Computed values

According to DFT-PBEsol, MnSbO3 (space group R3m, no. 160) ((0001) biaxial strain, ε_∥ = -3%, ε_⊥ = 0) has a magnetic moment of 0.8 μB per atom.

According to rSCAN, BaMnSb2 (space group I4/mmm, no. 139) has a magnetic moment of 0.0 μB per atom.

According to PW91, WTi2VO8 (space group Pmmm, no. 47) has a magnetic moment of 0.2 μB per atom.

At the DFT-PBEsol level, H12CrP4Cl2I (space group C2/m, no. 12) shows a magnetic moment of 0.1 μB per atom.

According to DFT-PBE, MnFeB8 (space group P2/m, no. 10) (uniaxial strain ∥ [001]: -1%) has a magnetic moment of 0.0 μB per atom.

According to DFT-HSE06, La2CoSnO6 (space group Fm-3m, no. 225) (5 GPa) has a magnetic moment of 0.1 μB per atom.

At the DFT-PBE level, MoFe2Al (space group I4/mmm) shows a magnetic moment of 0.0 μB per atom.

At the WC level, stannite Cu2MnSnS4 ((100) biaxial strain, ε = +0.75%) shows a magnetic moment of 0.6 μB per atom. As measured, unstrained Cu2MnSnS4 (I-42m) has a saturation moment per atom of 0.5875 μB (in a saturating field, 1.4 K, vibrating-sample magnetometry).